Calculated properties

* Co2Ag2Al3 (Cm), uniaxial ε_[001] = +2%, ε⊥ = 0: PBE average nearest-neighbour interatomic distance 2.501 angstrom, min. Ag–1NN distance 2.611 angstrom, maximum first-shell Ag–neighbour separation r_max 3.299 angstrom
* PdNi3Si4 (Pm): PBE average Pd-site bond length (10 nearest neighbors) 2.593 angstrom
* CuTaO3 (R-3c), pressurized to 4 GPa: r2SCAN+rVV10+SOC cell volume per atom 10.7 Å³/atom
* LaYRu4Sb4 (C2/m): r2SCAN DOS within ~0.2 eV of EF 0.413 states/eV per atom
* Li3As (lithium arsenide) (P63/mmc), lattice parameters set to Li3Sb values: GLLB-SC computed Eg^dir 2.421 eV
* CuNiVF6 (P42nm): PBE+U formation energy per atom -2.44 eV atom⁻¹
* Sc3AlN4 (C2/m), (001) in-plane biaxial strain of -1.6%: r2SCAN (remark: without LO-TO splitting) maximum zone-center phonon frequency (no LO-TO splitting) 702 cm-1
* RuPdNi2Si2Ge2 (Pm): r2SCAN cell volume per atom 13.7 Å³/atom
* Ge3N4 (P31c): PET-MAD-S 1.6 (machine-learned potential) elastic constant C44 91.48 GPa
* YBiO4 (I41/amd): PBE effective mass of electrons 0.23 m_0
* LiCdPO4 (I-4), (110) in-plane biaxial strain of -0.8%: PBE frequency of the lowest Γ-point optical mode (negative values denote imaginary frequencies) 130.8 cm-1, orientationally averaged electronic relative permittivity εr,∞ 2.783, zero-frequency electronic refractive index (directional average) 1.668
* Pt3SSe5 (P3m1), -1.5% biaxial strain in the (0001) plane: LDA+SOC DOS within ~0.2 eV of EF 0.234 states/eV per atom
* TlCl (Cmcm): PBEsol cell volume per atom 29.0 Å³/atom; vs measured: TlCl (Pm-3m): volume = 29.68 Å³/atom (diffraction)
* LaScS3 (P3m1): PBEsol computed bandgap 1.80 eV
* InCu7O4 (P2/m), +2% uniaxial strain along [001]: PBEsol (remark: doubtful) length of lattice vector c 6.967 angstrom
* Sc2TiAlO6 (Fm-3m): SevenNet-l3i5 (machine-learned potential) frequency of the lowest Γ-point optical mode (negative values denote imaginary frequencies) -340.5 cm-1
* Ga3As2Sb (Imm2), -0.75% biaxial strain in the (001) plane: PBEsol cell length a 4.082 angstrom, lattice parameter b 12.23 angstrom, length of lattice vector c 5.845 angstrom, mass density 5.470 g cm⁻³, average nearest-neighbour interatomic distance 2.474 angstrom, min. Ga–1NN distance 2.450 angstrom
* SbAlNP (R3m): PBE formation energy per atom -0.02 eV atom⁻¹
* Sn3Si5 (P3m1): PET-OMAD-S (machine-learned potential) arithmetic mean of the Voigt and Reuss shear moduli 27.86 GPa, E_Hill 72.81 GPa, elastic constant C11 96.62 GPa, elastic constant C12 45.79 GPa, elastic constant C13 38.33 GPa, elastic constant C33 130.3 GPa
* La2Ag4PbGa (R-3m): LDA cell length a 4.975 angstrom, length of lattice vector c 24.10 angstrom, mass density 9.512 g cm⁻³, average nearest-neighbour interatomic distance 2.902 angstrom, min. Pb–1NN distance 3.124 angstrom, maximum first-shell Pb–neighbour separation r_max 3.472 angstrom
* Pb2ScSbO6 (Amm2): RPBE cell volume per atom 14.7 Å³/atom
* greenockite (cadmium sulfide), under biaxial strain of -2.4% in the (0001) plane, other dimensions fixed: PBE frequency of the lowest Γ-point optical mode (negative values denote imaginary frequencies) 38.89 cm-1
* Fe (iron) (I4/mmm), applied [110]–[001] shear of +3.38%: r2SCAN DOS within ~0.4 eV of EF 1.150 states/eV per atom, maximum local spin moment 2.358 μB; vs measured: unstrained Fe (γ, Fm-3m): ordered moment = 0.7 μB (for Fe, neutron diffraction)
* beta-Sn (I41/amd), -0.5% biaxial strain in the (110) plane: PBEsol (110) out-of-plane strain 0.385 %
* willemite-II silicon nitride, (001) in-plane biaxial strain of -1.5%: MACE-MPA-0 (machine-learned potential) strain-induced change in total energy 5.101 meV per atom, average of the two in-plane principal stresses (tension taken as positive) -5.549 GPa
* As2AlB3N6 (P3m1): rev-vdW-DF2 cell volume per atom 10.8 Å³/atom
* NiCu2Al3 (Fmm2): PBEsol mass density 5.272 g cm⁻³, average nearest-neighbour interatomic distance 2.418 angstrom, cell length a 4.791 angstrom, lattice parameter b 8.734 angstrom, length of lattice vector c 8.030 angstrom, average Ni-site bond length (13 nearest neighbors) 2.834 angstrom
* Li2BiAsF12 (P-1), uniaxial [001] strain of +1%: PBE cell length a 5.283 angstrom, lattice parameter b 5.487 angstrom, length of lattice vector c 9.250 angstrom, mass density 3.904 g cm⁻³, average nearest-neighbour interatomic distance 1.914 angstrom, min. Li–1NN distance 2.006 angstrom
* HfCo2Si (P4/mmm), +1% uniaxial strain along [110], other dimensions held: PBEsol DOS within ~0.2 eV of EF 0.732 states/eV per atom, strain-induced change in total energy 1.102 meV per atom, axial stress under uniaxial loading (tensile positive) 2.859 GPa
* Mg2CdZnO4 (Pm), applied [001]–[010] shear of +1.12%: HSE06@PBE computed bandgap 2.74 eV
* In2Al2PAs3 (R3m), -0.8% biaxial strain in the (11-20) plane: BLYP computed bandgap 0.00 eV
* GeHf5N8 (F-43m): PBEsol mass density 10.25 g cm⁻³, average nearest-neighbour interatomic distance 2.038 angstrom, cell length a 8.872 angstrom, average distance from the Hf site to its first coordination shell 2.158 angstrom